Simulation summary

At the hybrid DFT (HSE06) level, Ta2RuAl3 [P63/mmc] (remark: doubtful: it includes the strain energy of another functional's geometry) shows an energy of formation of -0.54 eV per atom. At the hybrid DFT (HSE06) level, a Ti dopant on a Sn site (TiSn) in chalcopyrite ZnSnAs2 (1 of 8 replaced) shows a substitution energy of -0.28 eV. At the MACE-MPA-0 (machine-learned potential) level, Cu3Sn2Bi(10-10) [P63/mmc] (film thickness 10.9 Å) shows a surface energy of 0.57 J/m². At the DFT-LDA level, a Sc dopant on a Ru site (ScRu) in CsCl-type RuSi (1 of 16 replaced) (remark: doubtful: it includes the strain energy of another functional's geometry) shows a substitution energy of 1.93 eV. At the HSE12 level, KNaSmTaO5 [P4/nmm] shows a theoretical band gap of 0.00 eV. At the HISS level, a Nb dopant on a Pd site (NbPd) in L12 PdCu3 [Pm-3m] (1 of 8 replaced) shows a density of states within about 0.4 eV of the Fermi level of 0.251 states/eV per atom. At the DFT (r2SCAN) level, Ti3Ag(100) [P4/nmm] (film thickness 4.3 Å) (remark: doubtful: the cell's symmetry or starting geometry may have kept it from a lower structure) shows a density of states within about 0.2 eV of the Fermi level of 1.167 states/eV per atom. According to DFT-LDA, Pb7Se6Te [C2/m] has a theoretical band gap of 0.36 eV. According to DFT (PBEsol), La6Co2N(110) [C2/m] (film thickness 7.5 Å) has a surface energy of 0.68 J/m². According to DFT (r2SCAN), a Br dopant on an O site (BrO) in Ti3SiO [Cmcm] (1 of 6 replaced) has a substitution energy of 7.32 eV. According to DFT (PBEsol), a S dopant on an O site (SO) (5-fold site) in orthorhombic SrSnO3 [Pnma] (4.17% S doping) has a lattice constant a of 5.821 Å, a lattice constant b of 8.091 Å, a lattice constant c of 5.786 Å, a mean distance from the doped site to its 2 nearest neighbours of 2.353 Å and a change in volume per atom of 3.004 %. At the DFT (PBEsol) level, a Pb dopant on an Ag site (PbAg) in AgHg2AlS4 [I-42m] (1 of 5 replaced) shows a substitution energy of 0.57 eV. At the DFT (r2SCAN) level, wurtzite InP [P63mc] shows a lattice constant a of 4.167 Å and a lattice constant c of 6.839 Å. As measured, InP (P63mc) has a = 4.142, c = 6.801 Å (nanostructure, X-ray diffraction). At the MS-B86bl level, PbFe2HfO6(010) [Pmn21] (film thickness 11.1 Å) (remark: not the ground state) shows an ionization potential of 4.92 eV. At the DFT-LDA level, neutral In on the S site (InS) in InGa3Te3S [P3m1] (calculated in a cell of 32 atoms) (remark: doubtful: the moment doesn't fit the electron count, so bands are partly filled on this k-mesh) shows a net spin moment of the cell of 0.774 μB and a largest spin moment on one atom of 0.199 μB. According to DFT (PBEsol), WMnNi2(100) [I4/mmm] (film thickness 3.5 Å) has a net moment of 0.85 μB per atom. According to optPBE-vdW, Zr3RhGa5 [P31m] has a density of states within about 0.4 eV of the Fermi level of 0.425 states/eV per atom. According to hybrid DFT (HSE06), the (100) surface of Ag2AlBSe4 [I-4] (8.6 Å film) has a theoretical band gap of 1.80 eV. At the r2SCAN-L level, SnHgS2(110) [P-1] (film thickness 9.2 Å) shows a work function of 4.75 eV. At the hybrid DFT (HSE06) level, neutral Y on the Sc site (YSc) in Y3Sc2InN6 [P-3m1] (36-atom cell, μi = μi(pure element)) (remark: doubtful: it includes the strain energy of another functional's geometry) shows a defect formation energy of 0.31 eV. According to DFT (r2SCAN), the (101) surface of Zr4GaSi [P4/mcc] (6.2 Å film) has a surface energy of 1.94 J/m². According to hybrid DFT (HSE06), a Ge dopant on a C site (GeC) in AgNCO [R-3] (8.33% Ge doping) has a theoretical widest gap near the Fermi level of 2.975 eV and a theoretical gap between filled and empty levels of 2.975 eV. At the MACE-MPA-0+D3(BJ) (machine-learned potential) level, a two-dimensional structure of GaAlSe3 [C2/m] (1L) shows an energy of formation of -0.59 eV per atom. At the DFT (PBEsol) level, KAg2PSe4(100) [I-42m] (film thickness 3.4 Å) shows a theoretical smallest direct gap of 1.984 eV.